formula  symmetry  system  experiment  functional  calculated band gap [eV]
hexagonal Ta2CrN3  P-6, no. 174  -  -  HSE06  0.00
monoclinic Ga6P2AsSb3  Pm, no. 6  -  -  r²SCAN  0.00
orthorhombic CaPbTi2O6  Pmm2, no. 25  -2.25% [010] uniaxial strain  -  GLLB-SC  4.33
hexagonal NaNbS2  P6_3/mmc, no. 194  (10-10)-plane biaxial strain: -3%  -  HSE06@PBE  1.07
tetragonal Li2SbNbO6  P4/m, no. 83  -  -  LAK  2.49
monoclinic BeHg2Zn  P2_1, no. 4  -1.5% [001] uniaxial strain  -  r²SCAN  0.00
rhombohedral Zn2HfSnO6  R3, no. 146  at 8 GPa  -  r²SCAN+rVV10  3.55
InP  -  (110)-plane biaxial strain: +2.4%  unstrained InP (zincblende, F-43m): band gap = 1.42 eV  GW (G0W0 from PBE)  0.56
trigonal Pd3P2S8  P-3m1, no. 164  (0001)-plane biaxial strain: -1.5%, cell clamped out of plane  unstrained Pd3P2S8 (P-3m1): optical gap = 2.2 eV (approximate value)  r²SCAN  1.60
rhombohedral VTa  R-3m, no. 166  -  -  r²SCAN+rVV10  0.00
rhombohedral PbSnSe2  R-3m, no. 166  -  -  HSEsol  0.29
Zr4Se3S5  Cm  -  -  LDA  0.23